Computed values

HSE06 predicts that BaSnHf2O6 (P4/mmm) (P = 2 GPa) has a theoretical bandgap energy of 4.24 eV.
PBE+D3(BJ) predicts that ZrSnS2Se2 (P-3m1) (on the lattice of ZrTiS2Se2) has a theoretical bandgap energy of 0.00 eV.
PBE+D3(BJ) gives AlB3P4 (P-6m2) a theoretical bandgap energy of 0.00 eV.
When InSb0.5As0.5 (alloy, zinc blende, F-43m) is measured, the band gap is 0.11 eV (film, 5 K, magneto-infrared transmission). LAK gives ordered InSb0.5As0.5 (R3m) a theoretical bandgap energy of 0.00 eV.